Computed values

LDA gives rhombohedral antimony(III) telluride (R-3m) (-1.6% uniaxial strain along [1-100]) a V/N of 31.2 Å³ per atom. In the lab, unstrained Sb2Te3 (R-3m) shows a volume of 31.24 Å³/atom (diffraction).

rVV10 gives GeSb4Se7 (P-3m1) (+1.5% shear strain between [1-100] and [0001]) a calculated Eg of 0.00 eV.

r2SCAN+SOC gives Ti3VGa2N2 (P3m1) a V/N of 12.5 Å³ per atom.

MACE-MPA-0 (machine-learned potential) gives Cs2Na2SeIBr (I4mm) a softest optical mode frequency at q = 0 (negative if unstable) of 15.03 cm^-1.